Calculations on monoclinic Cu₂GeS₃ (+0.75% (001) biaxial strain) with r2SCAN+D3(BJ)-ATM yield a volume of 18 Å³ per atom.

With r2SCAN, we obtain for Al₁₂Mn (No. 204) a volume of 16 Å³ per atom.

With r2SCAN, we obtain for GaMn₂Y₂ (No. 65) a volume of 20 Å³ per atom.

With PBEsol, we obtain for pyrite-type SiN₂ (+2.4% (001) biaxial strain) a volume of 8 Å³ per atom.

Calculations on InZnNb₄Hf₄ (No. 65) with r2SCAN yield a volume of 20 Å³ per atom.

With r2SCAN, we obtain for Zn5STe4 (R3m) a volume of 27 Å³ per atom.

With PBEsol, we obtain for CSi3 (R-3m) a volume of 14 Å³ per atom.

Calculations on PdNi₅Na₄ (No. 8) with HISS (remark: doubtful) yield a volume of 20 Å³ per atom.

With LDA, we obtain for ordered ZnSe₀.₂Te₀.₈ (No. 82) a volume of 26 Å³ per atom.

With SCAN+rVV10, we obtain for SnIn2Se4 (R-3m) a volume of 26 Å³ per atom.

Calculations on PbGe5 (Imm2) with OFR2 yield a volume of 25 Å³ per atom.

With rSCAN, we obtain for half-Heusler PtHfGe (under uniaxial strain of +3.6% in the [001] direction) a volume of 19 Å³ per atom.

With r2SCAN, we obtain for Ga₂Li₂Se₃Te (No. 5) (+2% (010) biaxial strain) a volume of 25 Å³ per atom.

With PET-OMAD-S (machine-learned potential), we obtain for Sn₂ZnMgAs₄ (No. 82) a volume of 26 Å³ per atom.

Calculations on ZrNbMo (P3m1) with WC yield a volume of 18 Å³ per atom.

Calculations on alpha-CF₄ with r2SCAN+D3(BJ) yield a volume of 13 Å³ per atom. Experimentally, CF4 (C2/c) has a volume of 13.32 Å³/atom (diffraction).